Simulation summary

Q: What does the learned potential PET-MAD, at its own relaxed structure and not DFT's give for ZrF4 in Cmmm?
A: The MLIP-relaxed volume is 12.02 Å³ per atom, the ML-potential energy of formation for structures optimised with the same potential is -3.900 eV per atom and the ML-potential decomposition energy (negative if stable, all structures relaxed with the same potential) is 154 meV atom⁻¹.
In the lab, ZrF4 (C2/c) shows a formation enthalpy of -1912.5 kJ/mol (298 K). In the lab, ZrF4 (P42/m) shows a volume of 12.04 Å³/atom (293 K, diffraction).

Q: What does the learned potential PET-MAD, at its own relaxed structure and not DFT's give for Ir₅O₈ in No. 14?
A: The MLIP-relaxed volume is 11.01 Å³ per atom, the ML-potential energy of formation for structures optimised with the same potential is -0.674 eV per atom and the ML-potential decomposition energy (negative if stable, all structures relaxed with the same potential) is 200 meV atom⁻¹.

Q: What does the learned potential PET-MAD, at its own relaxed structure and not DFT's give for Mg₂PtP₂ in No. 186?
A: The MLIP-relaxed volume is 18.15 Å³ per atom, the ML-potential energy of formation for structures optimised with the same potential is -0.660 eV per atom and the ML-potential decomposition energy (negative if stable, all structures relaxed with the same potential) is 174 meV atom⁻¹.

Task: estimate the the learned potential PET-MAD, at its own relaxed structure and not DFT's result for Zn₂Ru₂O₅ in No. 36.
Answer: MLIP-relaxed volume 11.24 Å³ per atom, ML-potential energy of formation for structures optimised with the same potential -1.241 eV per atom and ML-potential decomposition energy (negative if stable, all structures relaxed with the same potential) 88 meV atom⁻¹

Q: What does the learned potential PET-MAD, at its own relaxed structure and not DFT's give for MgPtMoO₆ in No. 150?
A: The MLIP-relaxed volume is 10.45 Å³ per atom, the ML-potential energy of formation for structures optimised with the same potential is -1.738 eV per atom and the ML-potential decomposition energy (negative if stable, all structures relaxed with the same potential) is 125 meV atom⁻¹.

Task: estimate the the learned potential PET-OMATPES, at its own relaxed structure and not DFT's result for Cu₂Ni₂O₅ in No. 119.
Answer: MLIP-relaxed volume 9.80 Å³ per atom, ML-potential energy of formation for structures optimised with the same potential -0.852 eV per atom and ML-potential decomposition energy (negative if stable, all structures relaxed with the same potential) 93 meV atom⁻¹

Task: estimate the the learned potential PET-OMATPES, at its own relaxed structure and not DFT's result for Fe₅Ga₄ in No. 166.
Answer: MLIP-relaxed volume 13.86 Å³ per atom, ML-potential energy of formation for structures optimised with the same potential -0.037 eV per atom and ML-potential decomposition energy (negative if stable, all structures relaxed with the same potential) 84 meV atom⁻¹

Task: estimate the the learned potential PET-MAD, at its own relaxed structure and not DFT's result for Cu₈O₅ in No. 47.
Answer: MLIP-relaxed volume 10.86 Å³ per atom, ML-potential energy of formation for structures optimised with the same potential -0.529 eV per atom and ML-potential decomposition energy (negative if stable, all structures relaxed with the same potential) 35 meV atom⁻¹

Task: estimate the the learned potential PET-MAD, at its own relaxed structure and not DFT's result for calcium monocarbide in No. 63.
Answer: MLIP-relaxed volume 22.04 Å³ per atom, ML-potential energy of formation for structures optimised with the same potential -0.178 eV per atom and ML-potential decomposition energy (negative if stable, all structures relaxed with the same potential) 54 meV atom⁻¹

Q: What does the learned potential PET-MAD, at its own relaxed structure and not DFT's give for platinum sesquioxide in No. 206?
A: The MLIP-relaxed volume is 12.03 Å³ per atom, the ML-potential energy of formation for structures optimised with the same potential is -0.251 eV per atom and the ML-potential decomposition energy (negative if stable, all structures relaxed with the same potential) is 334 meV atom⁻¹.

Q: What does the learned potential PET-OMATPES, at its own relaxed structure and not DFT's give for Nb10Ni19Si10 in P63/mmc?
A: The MLIP-relaxed volume is 12.56 Å³ per atom, the ML-potential energy of formation for structures optimised with the same potential is -0.564 eV per atom and the ML-potential decomposition energy (negative if stable, all structures relaxed with the same potential) is 53 meV atom⁻¹.

Q: What does the learned potential PET-MAD, at its own relaxed structure and not DFT's give for LaHfAsO₆ in No. 14?
A: The MLIP-relaxed volume is 13.34 Å³ per atom, the ML-potential energy of formation for structures optimised with the same potential is -2.916 eV per atom and the ML-potential decomposition energy (negative if stable, all structures relaxed with the same potential) is 91 meV atom⁻¹.